With DFT (LDA), we obtain for orthorhombic In3AlP3As (Amm2, no. 38) a volume of 19.5 Å³ per atom.
With DFT-PBEsol, we obtain for tetragonal BaPbZr2O6 (I-42m, no. 121) a volume of 14.2 Å³ per atom.
With DFT (LDA), we obtain for trigonal Cr2Nb2C3Si (P3m1, no. 156) (+0.5% biaxial strain in the (0001) plane) a volume of 10.7 Å³ per atom.
Calculations on tetragonal BaSrIrO4 (I4mm, no. 107) (-1% biaxial strain in the (001) plane) with DFT-PBEsol yield a volume of 14.2 Å³ per atom.
With PBE+U, we obtain for NaSrNi2F7 (Imma) a volume of 13.4 Å³ per atom.
Calculations on monoclinic ordered WS0.25Se1.75 (Cm, no. 8) with GFN1-xTB (tight binding) yield a volume of 18.6 Å³ per atom.
Calculations on hexagonal Ta3Co3GeSi2 (P-6, no. 174) with AM05 yield a volume of 13.2 Å³ per atom.
Calculations on SnSi3O8 (Cmmm) with DFT (r2SCAN) yield a volume of 8.8 Å³ per atom.
With PBE+D3(BJ), we obtain for monoclinic CuTe2Cl (P2_1/c, no. 14) a volume of 26.0 Å³ per atom. Experiment gives it a volume of 27.39 Å³/atom (diffraction).
With PBE+D3(BJ), we obtain for 1T-RhTe2 (P-3m1, no. 164) a volume of 23.2 Å³ per atom. Measurements on RhTe2 (Pa-3) find a volume of 22.27 Å³/atom (diffraction).
Calculations on monoclinic InSc3Al2N6 (Cm, no. 8) with PET-MAD-S 1.6 (machine-learned potential) yield a volume of 12.3 Å³ per atom.
Calculations on tetragonal Lu2YAlO6 (I4/m, no. 87) with SevenNet-0 (machine-learned potential) yield a volume of 12.1 Å³ per atom.
With MACE-MPA-0+D3(BJ) (machine-learned potential), we obtain for andalusite (Al2SiO5) (+4.5% uniaxial strain along [001]) a volume of 11.0 Å³ per atom. As measured, unstrained Al2SiO5 (Pnnm) has a volume of 10.69 Å³/atom (diffraction).
With PET-MAD-S 1.6 (machine-learned potential), we obtain for rhombohedral Nb4MoCN4 (R3m, no. 160) (at 7.5 GPa) a volume of 10.6 Å³ per atom.
With MACE-MPA-0 (machine-learned potential), we obtain for monoclinic YScTa2O8 (C2, no. 5) (+0.5% biaxial strain in the (001) plane) a volume of 12.1 Å³ per atom.
Calculations on LuAgNF (R3m) with PET-MAD-S 1.6+D3(BJ) (machine-learned potential) yield a volume of 14.5 Å³ per atom.
With DFT (LDA), we obtain for trigonal ordered Ge1.5Si1.5C (P3m1, no. 156) a volume of 17.0 Å³ per atom.
Calculations on NbSiC2 (P63mc) with PET-MAD-S 1.6 (machine-learned potential) yield a volume of 12.3 Å³ per atom.
With DFT-PBE, we obtain for Pb2ZrGeO6 (Amm2) (-3.6% biaxial strain in the (100) plane) a volume of 13.6 Å³ per atom.
With PET-OMat-S (machine-learned potential), we obtain for orthorhombic InNbO4 (Cmmm, no. 65) a volume of 12.9 Å³ per atom. As measured, InNbO4 (P2/c) has a volume of 11.96 Å³/atom (diffraction).
With rVV10, we obtain for alpha-PbO a volume of 20.6 Å³ per atom. Measurements on it find a volume of 19.84 Å³/atom (diffraction).
Calculations on trigonal In3PAs2 (P3m1, no. 156) with PET-OMAD-S (machine-learned potential) yield a volume of 27.3 Å³ per atom.
With DFT-PBEsol, we obtain for chalcopyrite CuGaS2 (I-42d) a volume of 18.3 Å³ per atom. Experimentally, it has a volume of 18.75 Å³/atom (diffraction).
With r2SCAN+rVV10, we obtain for RuSi2 (Fm-3m) a volume of 14.9 Å³ per atom.
Calculations on trigonal SnPt2Se6 (P-3m1, no. 164) (+1% biaxial strain in the (0001) plane) with rev-vdW-DF2 yield a volume of 22.5 Å³ per atom.
With DFT (LDA), we obtain for hexagonal Ru2B3 (P6_3/mmc, no. 194) (-1% biaxial strain in the (0001) plane) a volume of 9.0 Å³ per atom. Experimentally, unstrained Ru2B3 (P63/mmc) has a volume of 9.36 Å³/atom (diffraction).
Calculations on wurtzite CdS (P6_3mc, no. 186) with LAK yield a volume of 26.6 Å³ per atom. In experiments on it, the volume is 25.12 Å³/atom (diffraction).
With PET-MAD-S 1.6 (machine-learned potential), we obtain for tetragonal HfWSe5 (I4mm, no. 107) a volume of 39.6 Å³ per atom.
Calculations on trigonal ordered Sn0.125Ge0.875 (P3m1, no. 156) with DFT-PBE yield a volume of 25.6 Å³ per atom.
Calculations on Na2TaNbO6 (Fm-3m) (+2% uniaxial strain along [110]) with DFT-PBEsol yield a volume of 12.4 Å³ per atom.
With DFT-PBE, we obtain for orthorhombic SnHfSi2Se8 (Pmmm, no. 47) a volume of 25.0 Å³ per atom.
Calculations on ZrWMo2N4 (P2/m) (at 4.5 GPa) with AM05 yield a volume of 10.2 Å³ per atom.